Computed values

ZnTe (P63/mmc) / PET-OMAD-S (machine-learned potential) / formation energy from the elements -0.14 eV per atom; vs lab value: ZnTe (F-43m): formation enthalpy = -28.1 kcal/mol, or -0.609 eV/atom (298 K)
scheelite-type barium tungstate (I41/a, No. 88) / rSCAN / formation energy from the elements -2.86 eV per atom; vs lab value: formation enthalpy = -407.7 kcal/mol (298 K)
ordered Ba0.25Sr0.75Cl2 (Pm-3m, No. 221) / DFT-PBE / formation energy from the elements -2.71 eV per atom
AlTiCN (R3m, No. 160) / MACE-MPA-0 (machine-learned potential) / formation energy from the elements -0.83 eV per atom
GaScInN3 (I4mm, No. 107) / PET-MAD-S 1.6 (machine-learned potential) / formation energy from the elements -0.72 eV per atom
ScYAl2N4 (P4mm) / DFT-PBE (remark: doubtful: it includes the strain energy of another functional's geometry) / formation energy from the elements -1.30 eV per atom
Nb2TiC3 (Immm, No. 71) / DFT (LDA) / formation energy from the elements -0.78 eV per atom
TiNbC2 (P4/mmm) / DFT (r2SCAN) / formation energy from the elements -0.90 eV per atom
Mg3STe2 (I-4m2) / DFT (LDA) (remark: doubtful: it includes the strain energy of another functional's geometry) / formation energy from the elements -1.03 eV per atom
YScInN3 (P3m1, No. 156) / DFT (LDA) (remark: doubtful: it includes the strain energy of another functional's geometry) / formation energy from the elements -1.65 eV per atom
ordered BaTe0.25S0.75 (Pm-3m, No. 221) / DFT-PBEsol / formation energy from the elements -1.98 eV per atom
LuNi2Si2 (I4/mmm) / DFT (r2SCAN) / formation energy from the elements -0.85 eV per atom
SrGaSnH (P3m1) / DFT (LDA) (remark: doubtful: it includes the strain energy of another functional's geometry) / formation energy from the elements -0.56 eV per atom
NiAgCu2 (I4/mmm, No. 139) / optB88-vdW / formation energy from the elements 0.15 eV per atom
InAl2NAs2 (I-4m2, No. 119) / PET-OMAD-S (machine-learned potential) / formation energy from the elements -0.35 eV per atom
TiSiC2 (R3m) / DFT-PBE / formation energy from the elements -0.12 eV per atom
IrPdSi2 (P4/mmm, No. 123) / DFT-PBEsol / formation energy from the elements -0.34 eV per atom
Ti3BPb (Pm-3m) / DFT (LDA) / formation energy from the elements -0.40 eV per atom
CaGaGeH (P3m1, No. 156) / DFT-PBEsol / formation energy from the elements -0.49 eV per atom
L12 Pt3Zn (Pm-3m) / DFT-PBE / formation energy from the elements -0.32 eV per atom
alpha-ThSi2-type lanthanum disilicide (I41/amd, No. 141) / DFT-PBE / formation energy from the elements -0.66 eV per atom; vs lab value: formation enthalpy = -183 kJ/mol, or -0.633 eV/atom (298 K)
AlB2-type NbB2 (P6/mmm) / SCAN / formation energy from the elements -0.72 eV per atom; vs lab value: formation enthalpy = -255.9 kJ/mol (298 K, fluorine bomb calorimetry)
ZrWGe2 (P-6m2, No. 187) / DFT (r2SCAN) / formation energy from the elements 0.02 eV per atom
ordered Ga0.25Sc0.25Al0.5N (R-3m, No. 166) / PET-MAD-S 1.6 (machine-learned potential) / formation energy from the elements -1.31 eV per atom
BeZnS2 (P-4m2, No. 115) / DFT (LDA) / formation energy from the elements -1.02 eV per atom
ordered Al0.75In0.25Sb (P-43m, No. 215) / DFT-PBEsol / formation energy from the elements -0.10 eV per atom
hexagonal yttrium oxide (P-3m1, No. 164) / DFT-PBE (remark: doubtful: it includes the strain energy of another functional's geometry) / formation energy from the elements -3.53 eV per atom; vs lab value: Y2O3 (C): formation enthalpy = -1905.3 kJ/mol, or -3.9494 eV/atom (298 K)
A15 Ta3Sn / DFT (LDA) / formation energy from the elements -0.07 eV per atom
ordered Mg0.5Hg0.5S (P-4m2, No. 115) / MS2 / formation energy from the elements -0.88 eV per atom
Hf3TiN4 (Pm-3m) / DFT (LDA) (remark: doubtful: it includes the strain energy of another functional's geometry) / formation energy from the elements -2.12 eV per atom
PtSnO2 (R-3m, No. 166) / DFT (r2SCAN) / formation energy from the elements -0.74 eV per atom
HfPtSi (F-43m, No. 216) / PET-OMat-S (machine-learned potential) / formation energy from the elements -1.02 eV per atom